Calculations on Ti₂CN (P4/mmm, tetragonal) with DFT-PBEsol yield a density of states within about 0.2 eV of the Fermi level of 0.308 states/eV per atom and a mean Fermi velocity of 6.089 10⁵ m/s.

Calculations on PbBr₂ (R3̄m, rhombohedral) (started as R-3m (form 2)) with rVV10 yield a computed band gap of 2.2 eV. Measurements on PbBr2 (Pnma) find a band gap of 4.23 eV (from exciton spectrum).

Calculations on SnPb₃S₂Se₂ (Pmmm, orthorhombic) with revPBE (remark: without LO-TO splitting) yield a top optical phonon of 185 cm-1.

With DFT-PBEsol, we obtain for LaYTa2O8 (P2) (-2% biaxial strain in the (010) plane) a lattice constant a of 5.094 Å, a lattice constant b of 5.672 Å, a lattice constant c of 5.271 Å, a density of 7.882 g/cm³, a mean distance to the nearest neighbour of 1.979 Å and a shortest distance from Ta to its first shell of neighbours of 1.868 Å.

Calculations on VGaCSi (P3m1, trigonal) with DFT-PBE yield a density of 4.336 g/cm³, a mean distance to the nearest neighbour of 2.031 Å, a lattice constant a of 3.222 Å, a lattice constant c of 6.849 Å and a mean distance from the Si site to its 4 nearest neighbours of 2.557 Å.

With PET-OMAD-S+D3(BJ) (machine-learned potential), we obtain for ordered AlP₀.₇₅As₀.₂₅ (Amm2, orthorhombic) (+2.4% uniaxial strain along [010], other dimensions held) an energy relative to the unstrained cell of 5.086 meV/atom and a uniaxial stress, positive in tension of 3.309 GPa.

Calculations on Mn₂Sb₂O₅ (P3̄m1, trigonal) with optB88-vdW (remark: doubtful: the average over energy may be far from the value at the Fermi level itself, and can even change the other way) yield a density of states within about 0.2 eV of the Fermi level of 0.106 states/eV per atom and a spin polarisation near the Fermi level of 71.66 %.

With PBE+D3(BJ), we obtain for GeSiO4 (I41md) a computed band gap of 3.1 eV.

With DFT-PBEsol, we obtain for MoZrLiNaO₆ (R3, rhombohedral) a computed smallest direct gap of 2.436 eV.

Calculations on thortveitite-type In₂Ge₂O₇ (C2/m, monoclinic) (-0.5% uniaxial strain along [001]) with DFT-PBEsol yield a volume of 13 Å³/atom. Experimentally, unstrained In2Ge2O7 (C2/m) has a volume of 12.73 Å³/atom (300 K, diffraction).

With DFT-PBE, we obtain for Ta₂O₅ (I4/mmm, tetragonal) (at 1.5 GPa) a lattice constant a of 5.286 Å, a lattice constant c of 9.562 Å, a density of 5.493 g/cm³, a mean distance to the nearest neighbour of 1.916 Å, a shortest distance from Ta to its first shell of neighbours of 1.892 Å and a longest distance from Ta to its first shell of neighbours of 1.934 Å. In the lab, Ta2O5 (rhombic) at ambient pressure shows a density of 8.2 g/cm³.

Calculations on AlSiGeTaO8 (I-4m2) (+1% biaxial strain in the (001) plane, other dimensions held) with PET-OMat-S (machine-learned potential) yield an energy relative to the unstrained cell of 3.215 meV/atom and a mean in-plane stress, positive in tension of 4.842 GPa.

With rVV10, we obtain for PtPdSe₄O₁₀ (P1̄, triclinic) a mean electron mass of 2.15 m_e.

With DFT-PBE, we obtain for Ge₂Bi₂Te₅ (Cm, monoclinic) (-2% biaxial strain in the (100) plane) (remark: doubtful: the gap is so narrow that the bands may be inverted) a hole mass (harmonic mean over directions) of 0.261 m_e.

Calculations on layered LiCoO2 (R-3m) (+4.5% uniaxial strain along [0001]) with DFT (LDA) yield a computed band gap of 0.8 eV.

With DFT (LDA), we obtain for TiVSi4 (F222) (-2% biaxial strain in the (100) plane) a density of states within about 0.2 eV of the Fermi level of 0.296 states/eV per atom.

With DFT-PBE, we obtain for GaSb₂P₃ (I4̄m2, tetragonal) a density of states within about 0.2 eV of the Fermi level of 0.273 states/eV per atom.

With GFN1-xTB (tight binding), we obtain for MoSSe (P6̄m2, hexagonal) (+0.5% uniaxial strain along [0001]) (remark: doubtful: it relaxed to a cell whose proportions differ from the given one's by over 8%) a volume of 19 Å³/atom.

Calculations on an atomically thin sheet of CaH₂O₂ (-3% biaxial strain in its plane) with DFT-r2SCAN yield a lowest optical phonon at the zone centre (negative if imaginary) of 249.3 cm⁻¹.

With DFT-PBE, we obtain for Au₂Mn (I4/mmm, tetragonal) a Drude plasma energy (along c) of 6.257 eV, a resistivity times mean free path, ρλ (mean over directions) of 11.86 10⁻¹⁶ Ω m², a resistivity times mean free path, ρλ (in the basal plane) of 11.37 10⁻¹⁶ Ω m² and a resistivity times mean free path, ρλ (along c) of 13.00 10⁻¹⁶ Ω m².

Calculations on an atomically thin sheet of GaS with HSE06@PBE yield a computed band gap of 3.4 eV.

Calculations on SrCsCl₃ (Cmcm, orthorhombic) with PBEsol+D3(BJ) (remark: doubtful: it relaxed to a cell whose proportions differ from the given one's by over 8%) yield a mean electron mass of 0.66 m_e.

With CHGNet 0.3.0 (machine-learned potential), we obtain for Pt₃IrSi₄ (Pm, monoclinic) (+1.5% shear strain between [001] and [010]) an energy relative to the unstrained cell of -3.020 meV/atom and a shear stress of -0.014 GPa.

Calculations on HfZr3O8 (Amm2) with DFT-PBEsol yield a lattice constant a of 3.579 Å, a lattice constant b of 7.155 Å, a lattice constant c of 10.33 Å, a density of 7.285 g/cm³, a mean distance to the nearest neighbour of 2.071 Å and a shortest distance from O to its first shell of neighbours of 2.061 Å.